Calculated properties

formula  space group  system  theory  remark  largest spin moment on one atom [μB]  expt.
Li2MnV3O8  R3  -  r²SCAN  -  4.263  -
ordered Hf0.75Zr0.25O2  Pmm2  nitrogen on the oxygen site (N_O) (site 2 of 6), N doping level: 3.12%  GGA-PBEsol  doubtful  0.466  -
rhodochrosite (MnCO3)  -  -  GGA-PBE  -  4.393  ordered moment 5 μB (calcite, for Mn)
MnWO4  P2/c  -  GGA-PBEsol  -  4.308  ordered moment 4.5 μB (wolframite, monoclinic P2/c, for Mn, 9 K, neutron diffraction)
Al3GaP4  P-43m  neutral P vacancy, 32-atom cell  GGA-PBE  -  0.168  -
Th2CeO6  Immm  neutral Th vacancy, 36-atom cell  GGA-PBEsol  -  0.372  -
pyrophanite (MnTiO3)  R-3  -  GGA-PBEsol  -  4.228  ordered moment 4.6 μB (for Mn, neutron diffraction)
ordered Sn0.2Si0.8C  Cm  neutral silicon monovacancy (V_Si) (site 3 of 4), simulation box of 30 atoms  r²SCAN  -  0.392  -
TaMnRuAl  F-43m  -  DFT-LDA  -  0.677  -
Ge3N4  I-43d  neutral germanium monovacancy (V_Ge), simulation box of 28 atoms  GGA-PBEsol  doubtful  0.475  -
ordered Ge0.5Si0.5O2  C2221  nitrogen on the oxygen site (N_O) (site 2 of 2), 1 out of 16  GGA-PBE  doubtful  0.564  -
MnZnBr4  P2/m  -  HSE  -  4.542  -